Calculated properties

Calculations on ordered CdS<sub>0.25</sub>Se<sub>0.5</sub>Te<sub>0.25</sub> in Pmm2, No. 25 (-1% uniaxial strain along [010]) with DFT-HSE06 yield a theoretical smallest direct gap of 1.113 eV.
Calculations on CdAl2Se4 in Fd-3m with SCAN yield a theoretical smallest direct gap of 2.049 eV. Measurements on CdAl2Se4 (I-4) find a band gap of 3.08 eV (13 K, optical energy gap).
With DFT (LDA), we obtain for rutile TiO2 in P42/mnm a theoretical smallest direct gap of 1.887 eV. Experimentally, it has a smallest direct gap of 3.2 eV (rutile).
With HSE06@PBE, we obtain for Al<sub>4</sub>O<sub>5</sub> in Cmcm, No. 63 (at 5 GPa) a theoretical smallest direct gap of 1.674 eV.
Calculations on YScAl2O6 in P-3m1 with DFT-HSE06 yield a theoretical smallest direct gap of 5.990 eV.
Calculations on PbMg<sub>2</sub>SSe<sub>2</sub> in P-3m1, No. 164 (on the lattice of PbCd2SSe2) with HSEsol yield a theoretical smallest direct gap of 1.864 eV.
With optB86b-vdW, we obtain for CdSiO3 in C2/m a theoretical smallest direct gap of 1.835 eV. As measured, CdSiO3 (P21/c) has a band gap of 5.1 eV (powder, 10 K, synchrotron UV-VUV luminescence excitation edge).
Calculations on Sr<sub>6</sub>GaN<sub>5</sub> in P6<sub>3</sub>/mcm, No. 193 (+1% biaxial strain in the (0001) plane) with DFT-PBEsol yield a theoretical smallest direct gap of 0.271 eV.
Calculations on a 2D sheet of BiSb<sub>3</sub>S<sub>6</sub> with PW91 yield a theoretical smallest direct gap of 1.094 eV.
With DFT-PBE, we obtain for ordered InGa<sub>0.5</sub>Al<sub>0.5</sub>S<sub>3</sub> in R3, No. 146 a theoretical smallest direct gap of 1.093 eV.
Calculations on Hf2N2S in P-3m1 with DFT-r2SCAN yield a theoretical smallest direct gap of 2.191 eV.
With DFT-PBE, we obtain for GeSc2Se2Te2 in I-4m2 a theoretical smallest direct gap of 0.339 eV.